DFT results

orthorhombic YScIn2N4 (#25) by PBEsol on HSE06 bands + SOC → electron mobility averaged over all directions at 300 K 516.8 cm2/V·s, μ_e along the stress axis at 300 K 712.1 cm2/V·s, average electron mobility perpendicular to the stress at 300 K 419.2 cm2/V·s
rhombohedral ordered Sc0.5Al0.5N (#166), under +4.5% shear between [1-100] and [11-20] by PBEsol on HSE06 bands + SOC → electron mobility averaged over all directions at 300 K 494.9 cm2/V·s, μ_p at 300 K (isotropic average) 337.4 cm2/V·s
orthorhombic Ga2S2Se (#44) by PBEsol on HSE06 bands + SOC → electron mobility averaged over all directions at 300 K 301.2 cm2/V·s, μ_p at 300 K (isotropic average) 19.92 cm2/V·s
tetragonal SrZrN2 (#129) by PBEsol on HSE06 bands + SOC → electron mobility averaged over all directions at 300 K 72.32 cm2/V·s, ab-plane electron mobility μ_e at T = 300 K 108.4 cm2/V·s, μ_e along c at 300 K 0.093 cm2/V·s
MgZn3O4 (P3m1) by PBEsol on HSE06 bands + SOC → electron mobility averaged over all directions at 300 K 239.2 cm2/V·s, ab-plane electron mobility μ_e at T = 300 K 259.6 cm2/V·s, μ_e along c at 300 K 198.3 cm2/V·s, μ_e along the stress axis at 300 K 198.3 cm2/V·s, average electron mobility perpendicular to the stress at 300 K 259.6 cm2/V·s
Mg3ZnO4 (Cmmm), +1.2% biaxial strain in the (001) plane by PBEsol on HSE06 bands + SOC → electron mobility averaged over all directions at 300 K 228.7 cm2/V·s, electron mobility (strain-plane average, 300 K) 234.0 cm2/V·s, μ_e,⊥(300 K) along the strain-plane normal 217.9 cm2/V·s
rutile tin dioxide (#136), uniaxially strained by +1.2% along [001] by PBEsol on HSE06 bands + SOC → electron mobility averaged over all directions at 300 K 393.4 cm2/V·s, μ_e along the stress axis at 300 K 500.4 cm2/V·s, average electron mobility perpendicular to the stress at 300 K 339.9 cm2/V·s; vs lab value: unstrained SnO2 (P42/mnm): electron mobility = 250 cm²/(V s) (bulk, approximate value)
WSSe (P-3m1) by PBEsol on HSE06 bands + SOC → electron mobility averaged over all directions at 300 K 204.3 cm2/V·s, ab-plane electron mobility μ_e at T = 300 K 204.2 cm2/V·s, μ_e along c at 300 K 204.6 cm2/V·s, electron mobility (strain-plane average, 300 K) 204.2 cm2/V·s, μ_e,⊥(300 K) along the strain-plane normal 204.6 cm2/V·s, μ_p at 300 K (isotropic average) 323.7 cm2/V·s
tetragonal ordered Na2S0.5Se0.5 (#123) by PBEsol on HSE06 bands + SOC → electron mobility averaged over all directions at 300 K 94.21 cm2/V·s, ab-plane electron mobility μ_e at T = 300 K 93.89 cm2/V·s, μ_e along c at 300 K 94.86 cm2/V·s
tetragonal Ca2TeH2 (#139) by PBEsol on HSE06 bands + SOC → electron mobility averaged over all directions at 300 K 84.08 cm2/V·s, ab-plane electron mobility μ_e at T = 300 K 85.66 cm2/V·s, μ_e along c at 300 K 80.93 cm2/V·s, μ_p at 300 K (isotropic average) 17.51 cm2/V·s, basal-plane μ_p at 300 K 26.07 cm2/V·s, hole mobility along the c axis at 300 K 0.372 cm2/V·s
orthorhombic ordered In0.5Al0.5N (#31), uniaxially strained by +0.8% along [010] by PBEsol on HSE06 bands + SOC → electron mobility averaged over all directions at 300 K 640.1 cm2/V·s, μ_e along the stress axis at 300 K 768.8 cm2/V·s, average electron mobility perpendicular to the stress at 300 K 575.7 cm2/V·s, μ_p at 300 K (isotropic average) 40.44 cm2/V·s, μ_h along the stress axis at 300 K 8.352 cm2/V·s, average hole mobility perpendicular to the stress at 300 K 56.48 cm2/V·s
rhombohedral HInO2 (#160) by PBEsol on HSE06 bands + SOC → electron mobility averaged over all directions at 300 K 127.7 cm2/V·s, ab-plane electron mobility μ_e at T = 300 K 142.9 cm2/V·s, μ_e along c at 300 K 97.31 cm2/V·s
rhombohedral CaCdSe2 (#166) by PBEsol on HSE06 bands + SOC → electron mobility averaged over all directions at 300 K 278.3 cm2/V·s, ab-plane electron mobility μ_e at T = 300 K 272.3 cm2/V·s, μ_e along c at 300 K 290.2 cm2/V·s, μ_p at 300 K (isotropic average) 26.96 cm2/V·s, basal-plane μ_p at 300 K 34.15 cm2/V·s, hole mobility along the c axis at 300 K 12.59 cm2/V·s
InN (F-43m), -2.4% uniaxial strain along [111] by PBEsol on HSE06 bands + SOC → electron mobility averaged over all directions at 300 K 10830 cm2/V·s, μ_e along the stress axis at 300 K 11340 cm2/V·s, average electron mobility perpendicular to the stress at 300 K 10570 cm2/V·s; vs lab value: unstrained InN (zincblende, F-43m): electron mobility = 220 cm²/(V s) (300 K)
rhombohedral ordered MgSe0.5Te0.5 (#166), (0001) in-plane biaxial strain of -1.6% by PBEsol on HSE06 bands + SOC → electron mobility averaged over all directions at 300 K 192.5 cm2/V·s, electron mobility (strain-plane average, 300 K) 191.7 cm2/V·s, μ_e,⊥(300 K) along the strain-plane normal 194.1 cm2/V·s, μ_p at 300 K (isotropic average) 69.56 cm2/V·s, mean mobility of holes parallel to the strained plane at 300 K 100.6 cm2/V·s, hole mobility perpendicular to the strained plane at 300 K 7.581 cm2/V·s
MgZnSeTe (R3m) by PBEsol on HSE06 bands + SOC (remark: doubtful) → electron mobility averaged over all directions at 300 K 570.8 cm2/V·s, ab-plane electron mobility μ_e at T = 300 K 575.0 cm2/V·s, μ_e along c at 300 K 562.5 cm2/V·s, electron mobility (strain-plane average, 300 K) 575.0 cm2/V·s, μ_e,⊥(300 K) along the strain-plane normal 562.5 cm2/V·s, μ_p at 300 K (isotropic average) 108.3 cm2/V·s
GeSi3C3Sn (Cm) by PBEsol on HSE06 bands + SOC → electron mobility averaged over all directions at 300 K 1995 cm2/V·s, electron mobility (strain-plane average, 300 K) 2127 cm2/V·s, μ_e,⊥(300 K) along the strain-plane normal 1732 cm2/V·s, μ_p at 300 K (isotropic average) 555.2 cm2/V·s, mean mobility of holes parallel to the strained plane at 300 K 806.9 cm2/V·s
2H-zinc selenide, under +5.4% shear between [11-20] and [1-100] by PBEsol on HSE06 bands + SOC → electron mobility averaged over all directions at 300 K 741.6 cm2/V·s, μ_p at 300 K (isotropic average) 84.56 cm2/V·s; vs lab value: unstrained ZnSe (F-43m): electron mobility = 600 cm²/(V s) (295 K); unstrained ZnSe (phase not stated): hole mobility = 28 cm²/(V s) (300 K, zincblende and wurtzite not distinguished)
tetragonal silicon carbide (#136), (001) in-plane biaxial strain of -1.6% by PBEsol on HSE06 bands + SOC → electron mobility averaged over all directions at 300 K 1729 cm2/V·s, electron mobility (strain-plane average, 300 K) 1944 cm2/V·s; vs lab value: unstrained SiC (4-layer polytype, P63mc): electron mobility = 900 cm²/(V s) (300 K, handbook's upper value for pure samples)
cubic HfAuIn (#216), (001) in-plane biaxial strain of -1% by PBEsol on HSE06 bands + SOC → electron mobility averaged over all directions at 300 K 429.0 cm2/V·s, electron mobility (strain-plane average, 300 K) 396.3 cm2/V·s, μ_e,⊥(300 K) along the strain-plane normal 494.5 cm2/V·s, μ_p at 300 K (isotropic average) 96.42 cm2/V·s, mean mobility of holes parallel to the strained plane at 300 K 101.7 cm2/V·s, hole mobility perpendicular to the strained plane at 300 K 85.80 cm2/V·s
tungstenite (tungsten disulfide) (#194), under +3.6% shear between [0001] and [11-20] by PBEsol on HSE06 bands + SOC → electron mobility averaged over all directions at 300 K 214.0 cm2/V·s, μ_p at 300 K (isotropic average) 875.1 cm2/V·s
monoclinic AlBN2 (#8), (100) in-plane biaxial strain of +1% by PBEsol on HSE06 bands + SOC → electron mobility averaged over all directions at 300 K 180.5 cm2/V·s, electron mobility (strain-plane average, 300 K) 193.4 cm2/V·s, μ_e,⊥(300 K) along the strain-plane normal 154.6 cm2/V·s
anti-La2O3-type magnesium nitride by PBEsol on HSE06 bands + SOC → electron mobility averaged over all directions at 300 K 379.4 cm2/V·s, ab-plane electron mobility μ_e at T = 300 K 340.6 cm2/V·s, μ_e along c at 300 K 457.2 cm2/V·s
wurtzite cadmium telluride, (11-20) in-plane biaxial strain of +0.75% by PBEsol on HSE06 bands + SOC → electron mobility averaged over all directions at 300 K 1174 cm2/V·s, electron mobility (strain-plane average, 300 K) 1188 cm2/V·s, μ_e,⊥(300 K) along the strain-plane normal 1146 cm2/V·s, μ_p at 300 K (isotropic average) 92.65 cm2/V·s, mean mobility of holes parallel to the strained plane at 300 K 72.50 cm2/V·s, hole mobility perpendicular to the strained plane at 300 K 133.0 cm2/V·s; vs lab value: unstrained CdTe (F-43m): electron mobility = 1050 cm²/(V s) (300 K, low field), hole mobility = 100 cm²/(V s) (maximum value)
alpha-NaFeO2-type SrHfN2 (#166), (0001) in-plane biaxial strain of +1% by PBEsol on HSE06 bands + SOC (remark: doubtful) → electron mobility averaged over all directions at 300 K 256.3 cm2/V·s, electron mobility (strain-plane average, 300 K) 255.3 cm2/V·s, μ_e,⊥(300 K) along the strain-plane normal 258.3 cm2/V·s, μ_p at 300 K (isotropic average) 129.6 cm2/V·s, mean mobility of holes parallel to the strained plane at 300 K 160.7 cm2/V·s, hole mobility perpendicular to the strained plane at 300 K 67.51 cm2/V·s
cubic LiYPdSn (#216) by PBEsol on HSE06 bands + SOC → electron mobility averaged over all directions at 300 K 79.35 cm2/V·s, μ_p at 300 K (isotropic average) 409.5 cm2/V·s
orthorhombic ordered Sc0.75Ga0.25N (#47), (010) in-plane biaxial strain of +1.6% by PBEsol on HSE06 bands + SOC → electron mobility averaged over all directions at 300 K 349.0 cm2/V·s, electron mobility (strain-plane average, 300 K) 476.4 cm2/V·s, μ_e,⊥(300 K) along the strain-plane normal 94.09 cm2/V·s
tetragonal B2NP (#115), (110) in-plane biaxial strain of -3% by PBEsol on HSE06 bands + SOC (remark: doubtful: the k-mesh, or the interpolation on it, may be too coarse) → electron mobility averaged over all directions at 300 K 553.7 cm2/V·s, electron mobility (strain-plane average, 300 K) 446.3 cm2/V·s, μ_e,⊥(300 K) along the strain-plane normal 768.5 cm2/V·s, μ_p at 300 K (isotropic average) 782.7 cm2/V·s, mean mobility of holes parallel to the strained plane at 300 K 638.7 cm2/V·s, hole mobility perpendicular to the strained plane at 300 K 1071 cm2/V·s
KGaSi (P-6m2) by PBEsol on HSE06 bands + SOC → electron mobility averaged over all directions at 300 K 179.9 cm2/V·s, ab-plane electron mobility μ_e at T = 300 K 225.2 cm2/V·s, μ_e along c at 300 K 89.20 cm2/V·s, μ_p at 300 K (isotropic average) 285.1 cm2/V·s, basal-plane μ_p at 300 K 387.3 cm2/V·s, hole mobility along the c axis at 300 K 80.79 cm2/V·s
cubic LiScPtSi (#216), (001) in-plane biaxial strain of -1% by PBEsol on HSE06 bands + SOC → electron mobility averaged over all directions at 300 K 58.18 cm2/V·s, electron mobility (strain-plane average, 300 K) 67.63 cm2/V·s, μ_e,⊥(300 K) along the strain-plane normal 39.28 cm2/V·s
CuAu-ordered Ga0.5Al0.5N (#115) by PBEsol on HSE06 bands + SOC → electron mobility averaged over all directions at 300 K 1108 cm2/V·s, ab-plane electron mobility μ_e at T = 300 K 1183 cm2/V·s, μ_e along c at 300 K 956.8 cm2/V·s, μ_p at 300 K (isotropic average) 69.88 cm2/V·s, basal-plane μ_p at 300 K 74.22 cm2/V·s, hole mobility along the c axis at 300 K 61.20 cm2/V·s; vs lab value: Ga0.5Al0.5N (alloy, P63mc): electron mobility = 33.6 cm²/(V s) (film, doped, 1.4e+18 carriers per cm³, 295 K, Hall mobility, van der Pauw Hall effect), electron mobility = 74 cm²/(V s) (film, 4.4e+18 carriers per cm³, n-type, Si-In co-doped); Ga0.5Al0.5N (alloy, wurtzite, P63mc): hole mobility = 2.7 cm²/(V s) (film, 2.2e+17 carriers per cm³, p-type, Mg-doped, on AlN/sapphire template)
tetragonal ordered In0.5Al0.5Sb (#115), at p = 2 GPa by PBEsol on HSE06 bands + SOC → electron mobility averaged over all directions at 300 K 1284 cm2/V·s, ab-plane electron mobility μ_e at T = 300 K 1184 cm2/V·s, μ_e along c at 300 K 1484 cm2/V·s, μ_p at 300 K (isotropic average) 755.7 cm2/V·s, basal-plane μ_p at 300 K 825.4 cm2/V·s, hole mobility along the c axis at 300 K 616.1 cm2/V·s; vs lab value: In0.5Al0.5Sb (alloy, F-43m) at ambient pressure: hole mobility = 80 cm²/(V s) (298 K); In0.5Al0.5Sb (alloy, F-43m): hole mobility = 80 cm²/(V s) (298 K, p-type)